First-principles data

## Al2O3 (space group R3m), Ga substituting for Al (5-fold site), 1 in 14
GGA-PBE results
ΔE_sub: 3.32 eV

## ordered Cd0.25Zn0.75O (space group P3m1, trigonal), neutral oxygen vacancy defect (Vac_O) (site 3 of 4), 32-site supercell, all Δμ = 0 relative to the elemental phases
r2SCAN meta-GGA results
ΔE_f: 2.13 eV

## PbPd6Zn (space group P4/mmm, tetragonal), lead-site cadmium (Cd_Pb), on 1 of 4 sublattice sites
r2SCAN meta-GGA results
ΔE_sub: 0.11 eV

## ordered Sn0.5Si0.5O2 (space group P2, monoclinic)
GGA-PBE results
computed band gap: 2.61 eV

## FNbSb (space group R3m, rhombohedral), (11-20)-oriented surface, 6.1 Å slab
GGA-PBE results
γ_surf: 0.16 J/m^2

## HfNi3Sn3TiZr (space group Cm, monoclinic)
r2SCAN+rVV10 results
remark: doubtful: it includes the strain energy of another functional's geometry
formation energy: -0.68 eV/atom

## HfO2 (space group Pca21, orthorhombic), (100)-oriented surface, 7.8 Å slab
rVV10 results
remark: doubtful: it includes the strain energy of another functional's geometry
γ_surf: 1.57 J/m^2

## B1 CsI, (001)-oriented surface, 3.8 Å slab
HSE06@PBE results
computed minimum direct band gap: 4.725 eV
experimental value: bulk CsI (Pm-3m): band gap 6.2 eV

## NiAs-type CuSn (space group P63/mmc, hexagonal), (10-10)-oriented surface, 10.6 Å slab
WC results
WF: 4.28 eV

## quartz-type GeO2, germanium-site aluminum (Al_Ge), 11.1% Al substitution
DFT-LDA results
cell length a: 4.927 angstrom
lattice constant c: 5.613 angstrom
⟨d_NN⟩ (dopant site, 4-fold coordination): 1.751 angstrom
lattice volume change on a per-atom basis: 0.541 %

## Cd3Mg2O6Zn (space group C2/m, monoclinic)
MACE-MPA-0 (machine-learned potential) results
G_VRH: 57.40 GPa
Hill-averaged Young's modulus: 151.1 GPa
ω_max(Γ) of the simulation cell: 472.1 1/cm
ΔE_mix vs. C2/m Mg5ZnO6 and C2/m Cd5ZnO6: 29.34 meV/atom

## AsI6Sb (space group R3, rhombohedral)
HSE06@PBE results
computed minimum direct band gap: 2.523 eV

## C16 RhZr2
r2SCAN meta-GGA results
near-Fermi-level density of states (DOS, window half-width ≈ 0.2 eV): 1.289 states/eV per atom

## YTaO4 (space group I-4m2), neutral O vacancy (next to 2 Ta), 30-atom cell
DFT-LDA results
remark: doubtful
net spin magnetic moment per cell: 0.218 μ_B
maximum atom-resolved spin moment: 0.029 μ_B

## ordered AlP0.75As0.25 (space group Amm2, orthorhombic), neutral aluminum vacancy defect (Vac_Al) (next to 4 P), 32-atom supercell at -1.2% equibiaxial strain parallel to (001), pure elements as reservoirs
MACE-MPA-0 (machine-learned potential) results
ΔE_f: 3.76 eV

## AsSbSeTe2 (space group R3m, rhombohedral), 2D form, number of layers: 1
PW91 results
remark: doubtful
ionisation energy: 4.81 eV